| compound | symmetry | case | theory | result | experiment |
|---|---|---|---|---|---|
| AlPS₂Te₂ | No. 5 | under biaxial strain of +1.5% in the (001) plane | HSE06 | computed band-gap energy 1.05 eV | - |
| W₃CsCl₉ | No. 147 | under biaxial strain of +0.8% in the (0001) plane | r2SCAN | computed band-gap energy 0.00 eV | - |
| ordered Si₀.₃₇₅Ge₀.₆₂₅ | No. 215 | under biaxial strain of -0.5% in the (001) plane | CHGNet 0.3.0 (machine-learned potential) | V/N 22.6 Å³/atom | - |
| cubic lead zirconate | No. 221 | relaxed from Pm-3m | PBEsol | computed band-gap energy 2.27 eV | - |
| SnPb₃Se₄ | No. 65 | - | PBEsol | G_Hill 30.06 GPa; isotropic Young's modulus in the Voigt–Reuss–Hill (VRH) scheme 76.10 GPa; ν_VRH 0.266; polycrystalline P-wave velocity 3.460 km s⁻¹; polycrystalline shear wave velocity 1.954 km s⁻¹; Debye temperature from elastic constants 213.5 K | - |
| ordered W₀.₅Mo₀.₅Te₂ | No. 6 | - | rVV10 | cell length a 6.402 Å; b 3.565 Å; cell length c 14.24 Å; mass density 8.074 g/cc; mean distance to the closest neighbouring atom 2.791 Å; lattice angle β of the conventional cell 90.06 degrees | - |
| YTaO4 | P21 | +1% biaxial strain in the (010) plane | PBE | cell length a 5.252 Å; b 5.186 Å; cell length c 5.482 Å; mass density 7.497 g/cc; mean distance to the closest neighbouring atom 2.045 Å; distance from tantalum to the closest atom in its first coordination shell 1.952 Å | unstrained YTaO4 (phase not stated): density 7.5 g/cm³ (Nb-activated phosphor) |
| Pb3Ti2SnO9 | P4mm | -1.5% biaxial strain in the (001) plane | PBE | computed direct band gap 2.553 eV | - |
| CuAu-ordered InGaP2 | P-4m2 | - | PET-OMAD-S+D3(BJ) (machine-learned potential) | lowest ω_opt(Γ) (< 0 if imaginary) 67.17 cm-1 | - |
| CdCuAsBr | - | 2D slab, in the unit cell of CuZnAsBr | PBE | N(E) within ~0.2 eV of E_F 0.238 states/eV per atom | - |
| Ce (cerium) | No. 63 | - | LDA | N(E) within ~0.4 eV of E_F 2.901 states/eV per atom; ΔE vs. FCC 9.38 meV atom⁻¹ | - |
| C54-titanium disilicide | - | under biaxial strain of -1.6% in the (010) plane | PBEsol | D(E_F) 0.374 states/eV per atom; average in-plane stress (σ_xx + σ_yy)/2 (tensile > 0) -8.198 GPa | - |
| cubic strontium titanate | - | - | MACE-MPA-0+D3(BJ) (machine-learned potential) | V/N 12.0 Å³/atom | volume 11.91 Å³/atom (diffraction) |
| Pd₂SrSb₂ | No. 139 | in the unit cell of SrPd₂Ge₂ | MS2 | N(E) within ~0.2 eV of E_F 0.313 states/eV per atom | - |
| NbCu₃Se₃S | No. 160 | - | PET-OMat-S (machine-learned potential) | E_f -0.54 eV atom⁻¹ | - |
| Pb₂Co₃ | No. 166 | - | LDA (VWN) | net spin moment 0.68 μB/atom | - |
| ordered Cd₀.₅Hg₀.₅Te | No. 115 | uniaxial strain ε = +1% along [100] | Stillinger-Weber (force field) | energy difference ΔE with respect to the unstrained lattice 0.496 meV atom⁻¹; uniaxial stress (tension positive) 0.484 GPa | - |
| A-lanthanum oxide | - | under biaxial strain of -1.5% in the (0001) plane | revPBE | energy difference ΔE with respect to the unstrained lattice 5.238 meV atom⁻¹; average in-plane stress (σ_xx + σ_yy)/2 (tensile > 0) -3.356 GPa | - |
| Y₂O₃ (yttrium oxide) | No. 191 | in the unit cell of La₂O₃ | PBE | mean distance to the closest neighbouring atom 2.465 Å; average nearest-neighbor distance at the 6-coordinate Y site 2.465 Å | - |
| fcc silver | - | - | PET-OMat-S (machine-learned potential) | V/N 17.9 Å³/atom | volume 16.87 Å³/atom (diffraction) |
| Be₂RbBO₃F₂ | No. 155 | under biaxial strain of -3.6% in the (0001) plane | PBEsol | cell length a 4.288 Å; cell length c 20.71 Å; mass density 3.026 g/cc; mean distance to the closest neighbouring atom 1.598 Å; distance from fluorine to the closest atom in its first coordination shell 1.542 Å; first-shell F bond distance (max.) 1.542 Å | unstrained Be2RbBO3F2 (R32): a = 4.439, c = 19.82 Å (293 K, diffraction) |
| CaZrO₃ (calcium zirconate) | No. 8 | under biaxial strain of -2.4% in the (010) plane | r2SCAN | cell length a 13.75 Å; b 3.428 Å; cell length c 8.252 Å; mass density 4.674 g/cc; mean distance to the closest neighbouring atom 2.084 Å; distance from zirconium to the closest atom in its first coordination shell 1.935 Å | unstrained CaZrO3 (perovskite type, Pnma): density 4.621 g/cm³ (X-ray cell volume) |
| AuTi | No. 221 | in the unit cell of TiPd | r2SCAN | net spin moment 0.53 μB/atom | - |
| ordered Ta₀.₇₅Nb₀.₂₅C | No. 65 | -3% strain along the [010] axis, no transverse cell relaxation | PBE | computed band-gap energy 0.00 eV | - |